DFT results

formula & symmetry & system & experiment & functional & remark & result \\
\hline
cadmium tetraphosphide (010) surface & #14 & d$_{slab}$ = 7.7 Å & - & revPBE+D3(BJ) & doubtful: the cells may differ in a second way, such as a distortion that only some of them made, so their differences needn't come from the stated change & ionization energy 4.76 eV \\
Mg$_{3}$O$_{2}$Se & #164 & - & - & PBE & - & a-axis lattice constant 3.308 angstrom; lattice parameter c 8.266 angstrom; density 3.899 g/cc; average nearest-neighbor distance 2.306 angstrom; shortest interatomic distance 2.247 angstrom \\
WMo$_{2}$ (0001) surface & #164 & d$_{slab}$ = 10.9 Å & - & r2SCAN & - & average nearest-neighbor distance 2.600 angstrom; slab thickness between the outermost nuclei 9.527 angstrom; shortest interatomic distance 2.467 angstrom \\
NbWS$_{3}$Se & #156 & neutral H interstitial defect (H$_{i}$), simulation box of 24 atoms & - & GFN1-xTB (tight binding) & - & DOS near E$_{F}$ (about ±0.4 eV) 0.392 states/eV per atom \\
Hg$_{4}$Zn$_{2}$SeS$_{2}$Te$_{3}$ & #6 & - & - & PBEsol & - & mixing enthalpy with respect to Pm Hg$_{4}$Zn$_{2}$Se$_{3}$Te$_{3}$ and Pm Hg$_{4}$Zn$_{2}$S$_{3}$Te$_{3}$ -0.833 meV per atom \\
Na2LiSbO4 & P-6m2 & - & - & MACE-MPA-0 (machine-learned potential) & without LO-TO splitting & highest optical phonon frequency at Γ 790 cm^-1 \\
HfSn$_{2}$Te$_{3}$Se$_{3}$ & - & freestanding sheet & - & LDA & - & theoretical energy gap 0.00 eV \\
In$_{2}$GaSb$_{3}$ & #156 & - & - & r2SCAN & doubtful & DOS near E$_{F}$ (about ±0.4 eV) 0.030 states/eV per atom \\
D022 zirconium trialuminide (100) surface & - & d$_{slab}$ = 5.9 Å & bulk ZrAl3 (tetragonal, I4/mmm): band gap = 0 eV (a metal, no gap) & r2SCAN & - & theoretical energy gap 0.00 eV \\
zinc-blende CdTe & F-43m & (110) surface, 9.2 Å film & - & PBE & doubtful: it includes the strain energy of another functional's geometry & surface energy σ 0.26 J m-2 \\
WSSe & #6 & freestanding sheet, number of layers: 1 & - & PBE+D3(BJ) & - & cleavage energy E$_{cl}$ 0.60 J m-2 \\
hexagonal tungsten silicide & - & N incorporated on the Si sublattice (NSi), 5.56% N substitution & - & r2SCAN & - & a-axis lattice constant 4.618 angstrom; lattice parameter c 6.503 angstrom; average bond length at the dopant site (10 nearest neighbors) 2.603 angstrom; relative change in mean atomic volume 0.210 % \\
Sc5AlN6 & C2/m & - & - & PBE & - & ΔH$_{f}$ -1.75 eV/atom \\
chalcopyrite copper indium ditelluride & - & - & volume = 29.33 Å³/atom (diffraction) & PBE+D3(BJ) & - & cell volume per atom 30.4 Å³/atom \\
antifluorite dirhodium phosphide & - & - & volume = 13.90 Å³/atom (diffraction) & PET-OMAD-S (machine-learned potential) & - & cell volume per atom 13.7 Å³/atom \\
InAl5 & C2/m & - & - & BLYP & - & DOS near E$_{F}$ (about ±0.4 eV) 0.395 states/eV per atom \\